First-principles data

compound  symmetry  case  theory  remark  result  measured
HfNbTi2O8  Cmm2  neutral Ti vacancy (site 2 of 2), 24-atom cell  PBEsol  -  avg. 1NN radial relaxation around the defect (+ outward, − inward) 0.171 Å; displacement d_max of the most displaced host atom 0.270 Å  -
MgZnSc₄N₄F₄  F4̄3m, #216  -  PBE  -  calculated E_gap 1.85 eV  -
Al₅In₃O₁₂  P1, #1  -  PBE  doubtful  hole effective mass mh* harmonically averaged over directions 4.275 m₀  -
HfGeO₄(100) slab  Cmmm, #65  t_film = 9.7 Å  PBEsol  doubtful: it includes the strain energy of another functional's geometry  E_surf 1.11 J m⁻²  -
B20 CoSi(001) slab  P2₁3, #198  t_film = 6.6 Å  PBE  -  E_surf 1.90 J m⁻²  -
KI  -  (001) film, about 11 Å thick, with Na for the outermost K  HSE06@PBE  -  EA 2.54 eV  -
zinc blende SiGe(110) slab  F4̄3m, #216  film thickness: 21.5 Å, termination: H  HSE06@PBE  -  calculated E_gap 1.36 eV  Si0.5Ge0.5 (alloy, amorphous): optical gap 1.45 eV (film, hydrogenated a-Si,Ge:H, about 50 at.% Ge, glow discharge, Tauc plot)
fcc Ru(111) slab  -  t_film = 6.5 Å  PBE  doubtful: it includes the strain energy of another functional's geometry  E_surf 2.27 J m⁻²  -
Pt₂GeSi  -  (100) slab, ~8 Å thick ({110} of the parent tetragonal lattice)  PBE  -  E_vac − EF 4.92 eV  -
hexagonal-diamond Ge  -  -  PET-OMAD-S (machine-learned potential)  -  V/N 22.8 A^3/atom  Ge (Fd-3m): volume 22.64 Å³/atom (298 K, diffraction)
kyanite (Al₂SiO₅)  -  point defect V_Si× (site 2 of 2), 32 atoms per supercell  LDA  -  net spin magnetisation per cell 4 μB; maximum spin magnetic moment on a single atom 0.547 μB  -
Ga₂PAs  P3m1, #156  point defect Asᵢ×, 36 atoms per supercell  r²SCAN  doubtful: the moment doesn't fit the electron count, so bands are partly filled on this k-mesh  net spin magnetisation per cell 0.750 μB; maximum spin magnetic moment on a single atom 0.133 μB  -